Simulation summary

Calculations on rock-salt lead(II) telluride with GGA-PBE yield a volume of 35.4 Å³ per atom. When PbTe (Fm-3m) is measured, the volume is 33.36 Å³/atom (120 K, diffraction).
With PBE+D3(BJ), we obtain for BiSnBr in No. 156 (pressurized to 1 GPa) a volume of 28.2 Å³ per atom.
Calculations on ordered WS1.5Se0.5 in No. 25 ([001] axis strained uniaxially by +2%) with GFN1-xTB (tight binding) yield a volume of 17.7 Å³ per atom.
With MACE-MPA-0 (machine-learned potential), we obtain for ordered Hf0.5Zr0.5O2 in No. 166 a volume of 11.2 Å³ per atom.
With SevenNet-0 (machine-learned potential), we obtain for K3LaBr6 in Fm-3m a volume of 44.3 Å³ per atom.
Calculations on B2 ruthenium aluminide ((001)-plane biaxial strain: -2.4%) with MACE-MPA-0 (machine-learned potential) yield a volume of 13.2 Å³ per atom. Measurements on unstrained RuAl (Pm-3m) find a volume of 13.39 Å³/atom (diffraction).
Calculations on InTi3N in No. 221 with GGA-PBEsol yield a volume of 14.3 Å³ per atom.
With GGA-PBEsol, we obtain for Ti2PbCaO6 in No. 99 a volume of 12.1 Å³ per atom.
Calculations on CdGeSb2Te5 in P3m1 with rev-vdW-DF2 yield a volume of 30.3 Å³ per atom.
With PET-OMat-S (machine-learned potential), we obtain for Sn2Zn3Pt3 in No. 25 a volume of 17.7 Å³ per atom.
Calculations on cubic CsPbBr3 in Pm-3m (at 2 GPa) with PBE+D3(BJ) yield a volume of 38.3 Å³ per atom. As measured, CsPbBr3 (Pm-3m) at ambient pressure has a volume of 40.45 Å³/atom (diffraction).
Calculations on ordered CdS0.4Se0.2Te0.4 in No. 119 ([001] axis strained uniaxially by -1.2%) with SevenNet-l3i5 (machine-learned potential) yield a volume of 30.7 Å³ per atom.
With GGA-PBEsol, we obtain for ordered Sn0.5Si1.5GeC in No. 25 ((100)-plane biaxial strain: +2.4%) a volume of 16.8 Å³ per atom.
Calculations on ZnPdSr2O4 in No. 123 with GGA-PBEsol yield a volume of 17.0 Å³ per atom.
Calculations on MgHg2SeTe2 in No. 44 with PET-OMat-S (machine-learned potential) yield a volume of 33.6 Å³ per atom.
With PET-OMat-S (machine-learned potential), we obtain for AgLaO2 in No. 187 ((0001)-plane biaxial strain: -4.5%) a volume of 17.3 Å³ per atom.
With PET-OMat-S (machine-learned potential), we obtain for tripotassium vanadate (K3VO4) in No. 121 (pressurized to 4 GPa) a volume of 19.1 Å³ per atom. Experiment gives K3VO4 (I-42m) at ambient pressure a volume of 17.82 Å³/atom (diffraction).
Calculations on ordered SrHf0.5Ti0.5O3 in No. 38 with MACE-MPA-0 (machine-learned potential) yield a volume of 13.4 Å³ per atom.
With GGA-PBEsol, we obtain for ordered Hf0.5Ti0.5O2 in No. 113 a volume of 11.3 Å³ per atom.
With GGA-PBEsol, we obtain for Ni7IrSi8 in No. 8 a volume of 12.2 Å³ per atom.
With PET-MAD-S 1.6 (machine-learned potential), we obtain for VTa3Se10 in No. 81 a volume of 26.9 Å³ per atom.
Calculations on MoTiLiNaO6 in No. 146 with GGA-PBEsol yield a volume of 10.8 Å³ per atom.
Calculations on Al2CuIr in No. 67 with PET-OMAD-S (machine-learned potential) yield a volume of 13.2 Å³ per atom.
With DFT-LDA, we obtain for NbAs in I41md (+1% biaxial strain in the (110) plane) a volume of 17.3 Å³ per atom. When unstrained NbAs (I41md) is measured, the volume is 17.39 Å³/atom (diffraction).
Calculations on NbTi2N3 in No. 164 with GGA-PBEsol yield a volume of 9.7 Å³ per atom.
Calculations on Cu4GeP10 in No. 160 with MACE-MPA-0 (machine-learned potential) yield a volume of 17.3 Å³ per atom.
With MACE-MPA-0 (machine-learned potential), we obtain for NiRhCo2P2 in No. 189 a volume of 11.6 Å³ per atom.
With GGA-PBE, we obtain for NbWSi in P-62m a volume of 15.6 Å³ per atom.
Calculations on B-niobia with SevenNet-0 (machine-learned potential) yield a volume of 12.7 Å³ per atom. In the lab, it shows a volume of 11.91 Å³/atom (diffraction).
Calculations on HfSnO4 in P-4m2 with PET-OMat-S (machine-learned potential) yield a volume of 11.7 Å³ per atom.
Calculations on Pb4SSe3 in P4/mmm (-3% uniaxial strain along [001]) with GGA-PBE yield a volume of 28.5 Å³ per atom.
Calculations on Pd3Ca2Ba2HgO8 in No. 123 with GGA-PBEsol yield a volume of 15.7 Å³ per atom.